Simulation summary

We ran hybrid DFT (HSE06) on the (011) surface plane of ZnNi4O5 (Immm) (terminated by half a layer of Zn over O, from the bulk band edges) and found that its IP is 5.47 eV.
When the (011) surface of CsAuTe (Pmma) (ending in Te over Cs, from the bulk band edges) is calculated with hybrid DFT (HSE06), the IP is 4.43 eV.
We ran hybrid DFT (HSE06) on the (11-2) surface of Ba2Ca(BO3)2 (C2/m) (ending in O over O and Ba, from the bulk band edges) and found that its IP is 5.64 eV.
When the (10-10) surface of w-BN (P63mc) (ending in BN over BN, from the bulk band edges) is calculated with DFT (r2SCAN), the IP is 6.55 eV.
When the (101) surface of Rb2KNiF6 (I4/mmm) (ending in half a plane of K over Rb, from the bulk band edges) is calculated with r2SCAN+U, the IP is 4.76 eV.
When the (100) surface plane of SiSe2 (P21/c) (terminated by 2 Se over Si, from the bulk band edges) is calculated with r2SCAN+rVV10, the IP is 6.08 eV.
When the (111) surface plane of cubic CeO2 (terminated by O over Ce, from the bulk band edges) is calculated with hybrid DFT (HSE06), the IP is 7.34 eV. As measured, CeO2 (Fm-3m) has an ionisation energy of 7.55 eV (film, (111) face, photoelectron spectroscopy).
We ran hybrid DFT (HSE06) on the (001) surface plane of CaSn2F6 (P-1) (terminated by F over Sn, from the bulk band edges) and found that its IP is 6.11 eV.
When the (001) surface plane of calcium ferrite (CaFe2O4) (terminated by O over O and Ca, from the bulk band edges) is calculated with r2SCAN+U, the IP is 5.82 eV.
When the (0001) surface plane of Li16Ta2ON8 (R-3) (terminated by 3 Li over 3 N, from the bulk band edges) is calculated with hybrid DFT (HSE06), the IP is 3.94 eV.
When the (100) surface plane of Ru2SeS3 (P21) (terminated by SeS over 2 Ru, from the bulk band edges) is calculated with hybrid DFT (HSE06), the IP is 5.79 eV.
We ran r2SCAN+rVV10 on the (10-10) surface plane of Ge3Te2Se (P3m1) (terminated by GeTe over GeTe, from the bulk band edges) and found that its IP is 4.66 eV.